crystal, space group, system, measured, theory, remark, highest Γ-point phonon frequency [cm-1]
SSeTl, P2_1/c, -, -, PET-MAD-S 1.6 (machine-learned potential), without LO-TO splitting, 319
CoAgCuAl intermetallic, Pmmm, -, -, DFT-PBEsol, without LO-TO splitting, 312
FeCo2Pb intermetallic, Fm-3m, -, -, HISS, without LO-TO splitting, 178
lithium bismuth oxide LiBiO2, P2_1/m, -, -, rev-vdW-DF2, without LO-TO splitting, 633
Li2RhGa intermetallic, F-43m, "(001) biaxial strain, ε = -2.4%", -, MACE-MPA-0 (machine-learned potential), without LO-TO splitting, 425
M-carbon (C), -, -, "C (diamond, Fd-3m): highest zone-centre phonon = 1332 cm⁻¹ (single crystal, T2g, Raman)", GFN1-xTB (tight binding), without LO-TO splitting, 1404
C20H8S2, P21/c, at 4.5 GPa, -, r2SCAN+D3(BJ), without LO-TO splitting, 3269
Ta6CuAu intermetallic, P4/mmm, -, -, PET-OMAD-S (machine-learned potential), without LO-TO splitting, 182
Al2SnTe, I-42d, -, -, SevenNet-0 (machine-learned potential), without LO-TO splitting, 292
alpha-La2O6W, -, "-2.25% biaxial strain in (001), no Poisson relaxation", -, DFT (r2SCAN), without LO-TO splitting, 913
rubidium lithium zirconium selenide Rb2Li2ZrSe4, C222, -, -, PET-MAD-S 1.6+D3(BJ) (machine-learned potential), without LO-TO splitting, 429
AuAlGeSe4, I-4, -, -, PET-OMAD-S (machine-learned potential), without LO-TO splitting, 350
Mo3Al2 intermetallic, P4/mbm, -, -, PET-MAD-S 1.6 (machine-learned potential), without LO-TO splitting, 528
CoNi8, I4/mmm, -, -, EAM (force field), without LO-TO splitting, 275
barium titanium oxide Ba4Ti3O10, I4/mmm, -, -, MACE-MPA-0 (machine-learned potential), without LO-TO splitting, 642
CdCl4Ge, C2/m, -, -, rev-vdW-DF2, without LO-TO splitting, 218
C5H9NO3S, P1, -, highest zone-centre phonon = 3390 cm⁻¹ (FTIR), rVV10, without LO-TO splitting, 3365
calcium cerium silver sulfide Ca2CeAgS4, P2/m, -, -, MACE-MPA-0 (machine-learned potential), without LO-TO splitting, 266
PtPd2Au intermetallic, P4/mmm, -, -, hybrid DFT (HSE06), without LO-TO splitting, 202
MgTaRuAu, F-43m, -, -, MACE-MPA-0 (machine-learned potential), without LO-TO splitting, 267
niobium tungsten vanadium oxide Nb2WVO8, Cmmm, -, -, DFT-PBEsol, not the ground state; doubtful; without LO-TO splitting, 714
tantalum niobium chromium carbide TaNb4CrC3, Cm, -, -, SevenNet-0 (machine-learned potential), without LO-TO splitting, 623
chromium tungsten silicide Cr6WSi, Pm-3, -, -, HSEsol, without LO-TO splitting, 396
BaMg2O7Si2, C2/c, -, -, DFT-PBEsol, without LO-TO splitting, 1013